Computed values

CoPt4, (10-11) film, about 7 Å thick ({733} on the underlying cubic axes), with Pd for the outermost Pt | hybrid DFT (HSE06) (remark: doubtful) | electron work function: 5.0 eV
In2Ga4P5Sb in Cm, monoclinic, neutral In monovacancy (VIn) (next to 4 P), 36-atom cell | vdW-DF (remark: doubtful) | total spin magnetic moment of the cell: 0.472 μB | largest local spin magnetic moment μ_spin: 0.108 μB
SnSi4C in Cm, monoclinic, neutral C monovacancy (VC) (next to 4 Si), 36-atom cell, from the pure elements | TM (remark: doubtful: it includes the strain energy of another functional's geometry) | E_form: 0.2 eV
(11-20) Ga2AlB2As5 surface in R3m, rhombohedral, 7.5 Å film | hybrid DFT (HSE06) | electron affinity (EA): 4.1 eV
Ag4SnSe5 in I4/m, tetragonal | optPBE-vdW | D(E) averaged from about 0.4 eV below to about 0.4 eV above EF: 0.452 states/eV per atom
O1-NiO2 in P-3m1, B substituting for O, 1 in 18 | rev-vdW-DF2 | total spin magnetic moment of the cell: 1 μB | largest local spin magnetic moment μ_spin: 0.318 μB
HfPt4S2Se8, Sb substituting for Se (site 6 of 8) in a sheet, 1 in 16 | DFT (PBEsol) (remark: doubtful: the cells may differ in a second way, such as a distortion that only some of them made, so their differences needn't come from the stated change) | substitution energy: 0.5 eV
ordered Cd0.4Zn0.6S0.2Se0.8 in R3m, rhombohedral, In replacing Cd (InCd) (next to 3 S and 1 Se), 1 in 8 | DFT (PBEsol) | substitution energy: 1.0 eV
Au6Cu5 in Immm, orthorhombic, Ag replacing Au (AgAu) (next to 5 Au and 6 Cu), 1 in 18 | DFT (r2SCAN) (remark: doubtful: the cells may differ in a second way, such as a distortion that only some of them made, so their differences needn't come from the stated change) | length of lattice vector a: 4.113 Å | cell parameter along the b axis: 6.674 Å | cell length c: 12.26 Å
Ag2HgI4 (silver mercuric iodide) in P-42m, tetragonal, Au replacing Hg (AuHg), 1 in 4 | DFT (LDA) | calculated width of the largest electronic gap close to EF: 0.875 eV | calculated energy of the lowest unoccupied state relative to the highest occupied state: 0.000 eV [experimental value: Ag2HgI4 (I-4): band gap = 2.45 eV (nanostructure, diffuse reflectance)]
(100) ZrAgAl surface in Cmcm, orthorhombic, 9.3 Å film | HISS | electron work function: 3.5 eV
(10-10) Hf6AlAs2 surface in P-62m, hexagonal, 6.3 Å film | TM (remark: doubtful: it includes the strain energy of another functional's geometry) | γ_surf: 2.1 J/m2